At the DFT (r2SCAN) level, TaCo2Al [Fm-3m] (-2.25% biaxial strain in the (001) plane, other dimensions held) shows a DOS within ~0.2 eV of E<sub>F</sub> of 0.203 states/eV per atom, an average Fermi velocity of 4.883 10⁵ m/s, a spin polarization near the Fermi level of 100 %, a maximum atom-resolved spin moment of 1.137 μ_B, an energy relative to the unstrained structure of 21.07 meV/atom and an average in-plane normal stress (+ tensile, − compressive) of -12.22 GPa. As measured, unstrained TaCo2Al (Fm-3m) has an ordered moment of 0.75 μB (for Co).